DFT results

Within r2SCAN, Cu$_{2}$HgPbS$_{3}$Se (No. 8) is found to have an electronic density of states near the Fermi level (within about 0.2 eV) of 0.240 states/eV per atom. Within PBEsol, InSe (No. 139) (-1% biaxial strain in the (110) plane) is found to have an electronic density of states near the Fermi level (within about 0.2 eV) of 0.153 states/eV per atom, an average Fermi velocity of 5.227 10⁵ m/s, a strain energy of 2.294 meV per atom and a mean in-plane normal stress in the tension-positive convention of -1.545 GPa. Within WC, Nb$_{2}$O$_{8}$W (No. 8) (remark: doubtful: it includes the strain energy of another functional's geometry) is found to have an E$_{form}$ of -2.53 eV atom⁻¹. B$_{4}$CoFe$_{2}$La$_{2}$Pt (No. 21) (+0.75% uniaxial strain along [001]) was studied in r2SCAN, where its electronic density of states near the Fermi level (within about 0.2 eV) equals 0.449 states/eV per atom, its strain energy equals 0.691 meV per atom and its uniaxial stress (+ tensile, − compressive) equals 2.170 GPa. N$_{3}$TaV$_{2}$ (No. 155) was studied in PBEsol, where its atomic volume equals 9.2 Å³/atom. Within PET-OMat-S (machine-learned potential), CoCuNi$_{2}$Rh$_{4}$ (No. 99) is found to have a G$_{VRH}$ of 89.01 GPa, a VRH-averaged elastic modulus E of 229.7 GPa, an elastic constant C$_{11}$ of 313.6 GPa, an elastic constant C$_{12}$ of 92.66 GPa, an elastic constant C$_{13}$ of 149.6 GPa and an elastic constant C$_{33}$ of 231.8 GPa. Within r2SCAN, AlGa$_{4}$In$_{2}$P$_{7}$ (No. 160) (at 3 GPa) is found to have an atomic volume of 21.0 Å³/atom. ordered Mg$_{0.5}$Zn$_{0.5}$Pd (No. 221) was studied in MS0 (remark: doubtful: it includes the strain energy of another functional's geometry), where its energy per atom referenced to the Fm-3m atomic arrangement equals 6.249 meV per atom. ordered MgS$_{0.125}$Se$_{0.875}$ (No. 156) (-3% biaxial strain in the (0001) plane) was studied in HSE06, where its cell length a equals 4.070 Å, its lattice constant c equals 27.77 Å, its crystallographic density D$_{x}$ equals 3.249 g/cm³, its average distance from each atom to its closest neighbor equals 2.516 Å, its minimum first-shell distance around Mg equals 2.441 Å and its longest Mg bond length in the first coordination shell equals 2.568 Å. Within PET-OMat-S (machine-learned potential), ErAuAg4 (F-43m) (remark: not the ground state) is found to have a G$_{VRH}$ of 19.19 GPa, a VRH-averaged elastic modulus E of 53.48 GPa, an elastic constant C$_{11}$ of 112.4 GPa, an elastic constant C$_{12}$ of 68.81 GPa, an elastic constant C$_{44}$ of 17.64 GPa and an isotropic Poisson ratio (VRH) of 0.393. Within PET-OMat-S (machine-learned potential), Al$_{6}$Nb (No. 12) is found to have an atomic volume of 16.8 Å³/atom. GeSi$_{2}$ (No. 164) (-2.4% biaxial strain in the (0001) plane) was studied in SevenNet-0 (machine-learned potential), where its atomic volume equals 20.8 Å³/atom. Ag2S3 (R-3m) was studied in r²SCAN+D3(BJ)-ATM+SOC, where its E$_{form}$ equals 0.10 eV atom⁻¹. cubic Lu3InC (Pm-3m) was studied in WC, where its calculated VBM–CBM gap equals 0.00 eV. Within MEAM (force field), CoPt$_{3}$ (No. 221) (+1% biaxial strain in the (110) plane) is found to have a strain energy of 3.070 meV per atom and a mean in-plane normal stress in the tension-positive convention of 3.420 GPa. CCl$_{3}$F$_{3}$Ge (No. 12) was studied in LDA, where its directional harmonic mean hole mass ⟨1/m$_{h}$*⟩⁻¹ equals 2.157 m_e. Within r²SCAN+D3(BJ), C$_{6}$H$_{9}$NO$_{4}$S (No. 14) (at 2 GPa) is found to have an atomic volume of 8.7 Å³/atom. When C6H9NO4S (P21/c) at ambient pressure is measured, the volume is 9.81 Å³/atom (223 K, diffraction). BaP$_{2}$Ta (No. 166) was studied in r²SCAN+SOC, where its electronic density of states near the Fermi level (within about 0.2 eV) equals 0.551 states/eV per atom and its average Fermi velocity equals 4.302 10⁵ m/s. LaNa$_{2}$Se$_{4}$Y (No. 10) was studied in PET-MAD-S 1.6 (machine-learned potential) (remark: without LO-TO splitting), where its top zone-centre optical mode equals 209 cm⁻¹. CoMn$_{5}$Pd$_{3}$Pt (No. 99) was studied in MACE-MPA-0 (machine-learned potential), where its atomic volume equals 14.6 Å³/atom. Al$_{2}$Cs$_{2}$SSe$_{3}$ (No. 6) was studied in MACE-MPA-0 (machine-learned potential) (remark: without LO-TO splitting), where its top zone-centre optical mode equals 443 cm⁻¹. CaO$_{3}$Te (No. 14) was studied in r2SCAN, where its calculated minimum direct energy gap equals 4.096 eV. Within HSE06, BeCd$_{3}$S$_{3}$Te (No. 38) (on the lattice of BeHg3TeS3) is found to have a calculated VBM–CBM gap of 1.99 eV. Hf$_{2}$Pd$_{9}$Pt$_{3}$Sc$_{2}$ (No. 139) was studied in PET-OMat-S (machine-learned potential), where its E$_{form}$ equals -0.95 eV atom⁻¹. H8NC3Cl (P21/c) (-1.2% uniaxial strain along [010]) was studied in r2SCAN, where its cell length a equals 5.288 Å, its unit-cell edge length b equals 14.79 Å, its lattice constant c equals 7.564 Å, its crystallographic density D$_{x}$ equals 1.263 g/cm³, its average distance from each atom to its closest neighbor equals 1.155 Å and its minimum first-shell distance around H equals 1.039 Å. When H8NC3Cl (P21/c) is measured, a = 5.255 Å (single crystal, 293 K, single-crystal X-ray diffraction, on the paper's own axes). Bi$_{2}$Ca$_{4}$O$_{2}$Pb (No. 25) was studied in AM05, where its conduction-band effective mass equals 0.22 m_e. CInYb$_{3}$ (No. 221) (-1.5% uniaxial strain along [111], other dimensions held) was studied in SCAN, where its electronic density of states near the Fermi level (within about 0.2 eV) equals 1.434 states/eV per atom. Within PET-OMat-S (machine-learned potential), As$_{2}$GaIn$_{3}$Sb$_{2}$ (No. 38) is found to have an E$_{form}$ of -0.16 eV atom⁻¹. NiO$_{3}$Sr (No. 186) was studied in HSE06, where its calculated VBM–CBM gap equals 3.05 eV. Rb2AgCl (Cmcm) was studied in r2SCAN (remark: without LO-TO splitting), where its top zone-centre optical mode equals 143 cm⁻¹. Within AK13, Pb$_{2}$SeTe$_{3}$Zn$_{2}$ (No. 115) is found to have a calculated minimum direct energy gap of 1.738 eV. LaYO3 (R-3) (at 9 GPa) was studied in HSE06, where its relative change in volume ΔV/V$_{0}$ equals -6.621 %.